Simulation summary

Compound; Space group; Case; Functional; Remark; Result; experimental value
ordered Si0.5Ge0.5; P21/m; biaxially strained by +2.4% in the (001) plane; DFT (PBE); doubtful: the gap is so narrow that the bands may be inverted; hole eff. mass (directional harmonic avg.) 0.107 m₀; -
zinc-blende GaSb; -; using the GaBi cell parameters; DFT (PBEsol); without LO-TO splitting; highest-frequency Γ mode without LO–TO splitting 191 cm-1; GaSb (F-43m): highest zone-centre phonon = 226 cm⁻¹ (by Raman scattering, on a bulk sample)
Ba2ZrRuO6 (barium zirconium ruthenium oxide); Fm-3m; -; SevenNet-l3i5 (machine-learned potential); -; K_0 156 GPa; -
RuPtO4 (ruthenium platinum oxide); Cmmm; -; DFT (PBEsol); -; "length of lattice vector a 6.362 angstrom; lattice parameter b 6.365 angstrom; lattice constant c 3.136 angstrom; crystallographic density D_x 9.419 g/cc; mean nearest-neighbour distance 1.954 angstrom; distance from platinum to the closest atom in its first coordination shell 1.985 angstrom"; -
CdInAlO4 (cadmium indium aluminum oxide); Imma; biaxially strained by -1.2% in the (001) plane; DFT (PBE); -; electron effective mass 0.21 m₀; -
V2W3C2N3; Pm; +1.5% biaxial strain in the (001) plane; DFT-LDA; -; "electronic DOS in a window of about ±0.2 eV centered on the Fermi energy 0.212 states/eV per atom; average in-plane stress (tensile positive) 13.43 GPa"; -
ordered GaP0.2As0.8; I-4; -; MACE-MPA-0 (machine-learned potential); -; formation energy per atom -0.37 eV atom⁻¹; -
ordered Hf0.5Ti0.5C; Pmmn; -; DFT (PBE); -; formation energy per atom -0.88 eV atom⁻¹; -
cubic double perovskite O6Pb2ScTa; -; -; optB88-vdW; -; theoretical band gap 2.57 eV; -
Ga2AlAs3 (gallium aluminum arsenide); Imm2; -; DFT (PBE); -; K_0 63 GPa; -
GeIn2Te4; -; two-dimensional crystal; DFT (PBE); -; work function 5.16 eV; -
ε-LiO5V2; -; -; PBE+D3(BJ); -; magnetization M 0.12 Bohr magnetons per atom; -